DFT results

## HfZr$_5$N$_5$ (space group C2/m), S interstitial defect
r²SCAN results
change of the cell's net moment with one S atom added: 0.00 μB

## Ca4In6O13 (space group Iba2)
HSE results
theoretical band gap: 2.10 eV

## Y$_3$Te$_2$Se (space group C2/m)
r²SCAN+rVV10 results
elongation of the equilibrium shape: 1.03
flatness of the equilibrium shape: 1.01
share of the equilibrium shape on its main form of face: 58 %
mean surface energy of the equilibrium shape: 0.687 J/m²
formation energy of a 5 nm particle: -1.539 eV per atom

## As16S17 (space group P1)
G0W0 from r²SCAN (with r²SCAN's spin-orbit coupling added) results
theoretical least direct gap by G0W0 with spin-orbit coupling: 3.08 eV
theoretical excess of the least direct gap over the band gap by G0W0 with spin-orbit coupling: 0.00 eV

## SrCa$_2$O$_3$ (space group P$\bar{3}$m1)
DD-r²SCANH with spin-orbit coupling results
theoretical band gap: 6.36 eV

## VNi$_{47}$Ge$_{16}$ (space group I4/mmm)
GGA-PBEsol results
magnetic moment: 0.00 μB per atom

## Y2NiF8 (space group C2/m)
a learned potential, harmonic, on a structure that the potential relaxed and DFT didn't results
lowest optical phonon at Γ (negative if imaginary) by a learned potential: 110 cm⁻¹
highest phonon at Γ without the LO shift by a learned potential: 606 cm⁻¹
lowest phonon among the waves that double the cell (negative if imaginary) by a learned potential: -58 cm⁻¹
most imaginary phonon (negative, or 0 if there is none) by a learned potential: -58 cm⁻¹
top of the phonon spectrum by a learned potential: 642 cm⁻¹

## HoU$_2$Ni$_9$ (space group R$\bar{3}$m)
r²SCAN results
shear modulus: 66 GPa
Young's modulus: 174 GPa

## Rb$_2$InGe$_4$As$_7$ (space group Cm)
HSE results
theoretical band gap: 0.08 eV

## W$_2$B (space group I4/mcm)
r²SCAN results
surface energy of the lowest termination of the easiest face at the B-rich limit: 2.58 J/m²
work function of the lowest termination of the easiest face at the B-rich limit: 4.97 eV

## double perovskite Cs$_2$BiCuCl$_6$ (100)
r²SCAN+rVV10 results
surface energy: 0.32 J/m²

## KTl (0001) (space group P6$_3$/mmc)
r²SCAN+rVV10 results
work function: 1.55 eV

## InGa$_2$AlO$_6$ (space group Cm)
HSE results
theoretical least direct gap: 4.11 eV
theoretical band gap with spin-orbit coupling: 4.01 eV

## Gd$_2$ZrN$_3$ (space group P$\bar{3}$m1)
r²SCAN results
density: 8.83 g/cm³
energy above competing phases: 9 meV/atom
cohesive energy: 6.54 eV/atom
states at Fermi level: 0.18 per eV per atom

## Ni$_7$B$_3$ (space group P6$_3$mc), He interstitial defect
r²SCAN results
binding energy of one added He atom: -4.21 eV
volume that one added He atom takes up: 7.7 Å³
change of the cell's net moment with one He atom added: 0.00 μB

## Sr$_3$Ga$_2$O$_6$ (space group I4/mmm)
r²SCAN results
electronic permittivity by r2SCAN: 3.79

## BaGa2GeSe6 (space group P1)
DD-r²SCANH with spin-orbit coupling results
theoretical band gap: 3.02 eV
lab value: BaGa2GeSe6 (alloy, R3): band gap = 2.22 eV

## CuPt-ordered Ga$_2$AsP
HSE results
theoretical least direct gap: 1.81 eV
theoretical band gap with spin-orbit coupling: 1.71 eV
density: 4.71 g/cm³
energy above competing phases: 11 meV/atom
lab value: GaP0.5As0.5 (alloy, F-43m): smallest direct gap = 2.04 eV (polycrystal, 1e+17 carriers per cm³, 300 K, electroreflectance), band gap = 2.05 eV

## CdZrBr6 (space group P-31c)
HSE results
theoretical band gap: 3.62 eV

## beta-Ga2O3 (space group C2/m), V on Ga's site
the study of a defect in HSE06 (with r²SCAN's lattice and size correction) results
defect's donor level by HSE06, below the conduction-band bottom: 1.93 eV
defect's deepest level by HSE06, from the nearer band edge: 1.93 eV

## Ba$_2$Ca$_2$As$_2$O (space group I4/mmm)
r²SCAN+rVV10 results
density: 4.65 g/cm³
energy above competing phases: -70 meV/atom
cohesive energy: 4.55 eV/atom

## antiperovskite Sc$_3$AlN (210)
r²SCAN results
work function: 3.28 eV

## FeCo$_8$ (space group I4/mmm)
r²SCAN results
largest atomic moment: 2.95 μB
magnetisation: 2.07 T
size of the spin polarisation at Fermi level: 60 %
lead of parallel spins over the best other order: 175 meV per magnetic atom

## Ag$_2$(NO$_3$)I (space group P2$_1$2$_1$2$_1$)
r²SCAN results
bulk modulus: 35 GPa

## Sc$_4$Ni$_3$Rh (space group Pmmm)
r²SCAN results
shear modulus: 51 GPa
Young's modulus: 134 GPa

## CsFeO2 (space group Fd-3m)
r²SCAN+U results
volume: 19.4 Å³ per atom

## Mo$_5$B$_3$ (space group I4/mcm)
r²SCAN results
elongation of the equilibrium shape: 1
flatness of the equilibrium shape: 1.08
share of the equilibrium shape on its main form of face: 41 %
mean surface energy of the equilibrium shape: 3.12 J/m²
formation energy of a 5 nm particle: -0.087 eV per atom
sphericity of the equilibrium shape: 0.97

## CaLaMnNbO$_6$ (010) (space group Pc)
the study of adsorption in HSE06+D4 (starting from r²SCAN's structures) results
adsorption energy of H by HSE06+D4: 0.22 eV

## CaCoOS (space group P6$_3$mc), along: 2 1 0
r²SCAN+rVV10 results
ideal tensile strength: 16.4 GPa
tensile strain at the peak stress: 26 %

## CdAlSbTe (space group R3m)
r²SCAN+rVV10 results
binding energy of a hydrogen-like donor: 10.9 meV
orbital radius of a hydrogen-like donor: 58.5 Å
static permittivity that screens a point charge: 11.3

## LuPt$_2$Ge (space group Pnma)
r²SCAN results
magnetic moment: 0.00 μB per atom

## CoCd$_4$Zn$_3$Sn$_8$Sb$_{16}$ (space group I$\bar{4}$)
r²SCAN+rVV10 results
theoretical band gap: 0.00 eV